r2SCAN meta-GGA predicts that Si$_8$CGe$_7$ [C2] (-0.75% biaxial strain in the (001) plane) has a hole mass (harmonic mean over directions) of 0.225 m_e.

r2SCAN meta-GGA predicts that Al$_4$ScYN$_6$ [Cm] (-0.75% biaxial strain in the (001) plane) has a hole mass (harmonic mean over directions) of 0.515 m_e, an energy relative to the unstrained cell of 0.747 meV/atom and a mean in-plane stress, positive in tension of -1.756 GPa.

r2SCAN+D3(BJ)-ATM gives alpha-LiSiNO (-2.4% uniaxial strain along [010]) a mean electron effective mass of 0.50 m_e.

SevenNet-0 (machine-learned potential) gives Pb$_3$Eu [Pm$\bar{3}$m] (remark: not the ground state) a volume of 30.9 Å³/atom. In experiments on Pb3Eu (Pm-3m), the volume is 29.74 Å³/atom (diffraction).